First-principles data

formula & space group & case & functional & computed E_gap [eV] & measured \\
\hline
orthorhombic AlB3N4 & Imm2 & - & r2SCAN+rVV10 & 2.9 & - \\
orthorhombic YAgOS & Pmm2 & on the lattice of KYOS & HSEsol & 1.0 & - \\
trigonal CdMgSSe & P3m1 & +1.2% biaxial strain in the (10-10) plane & r2SCAN+D3(BJ) & 1.8 & - \\
cubic BiTlCs2Br6 & Fm-3m & -2.4% biaxial strain in the (001) plane & HSE06@PBE & 1.9 & - \\
orthorhombic Al6TaNb & Cmmm & - & PBEsol & 0.0 & - \\
wurtzite indium monoarsenide & - & +0.5% biaxial strain in the (11-20) plane & LDA & 0.0 & InAs (wurtzite, P63mc): band gap = 0.48 eV (nanostructure, 10 K, polarized photocurrent spectroscopy) \\
hexagonal AlLiPI & P63mc & - & PBE & 0.0 & - \\
tetragonal ZrHfGe2O8 & I-4 & -3% biaxial strain in the (001) plane, other dimensions held & PBEsol & 4.3 & - \\
monoclinic Rb4Si2GeCS2 & Cm & +2.4% uniaxial strain along [100] & HSE06@PBE & 1.6 & - \\
SrMgCl4 & Cmc21 & - & HSE06@PBE & 6.2 & - \\
hexagonal TaTlSe4 & P-6m2 & - & r2SCAN+rVV10 & 0.0 & - \\
orthorhombic zinc manganese oxide (ZnMn2O4) & Imma & - & LDA & 0.0 & ZnMn2O4 (spinel, I41/amd): band gap = 1.7 eV (p-type) \\
Hf2ZrTiO8 & Cmm2 & -1% uniaxial strain along [100] & MS2 & 2.9 & - \\
akimotoite (magnesium metasilicate) & - & - & PBE & 6.1 & MgSiO3 (enstatite, Pbca): band gap = 8.8 eV (300 K, normal-incidence specular reflectance) \\
WS2 & P63/mmc & +1.5% uniaxial strain along [1-100], other dimensions held & LDA & 0.8 & unstrained WS2 (P63/mmc): band gap = 1.4 eV (bulk, indirect) \\
ScSi2NbO8 & I-4m2 & - & HSE06 & 4.4 & - \\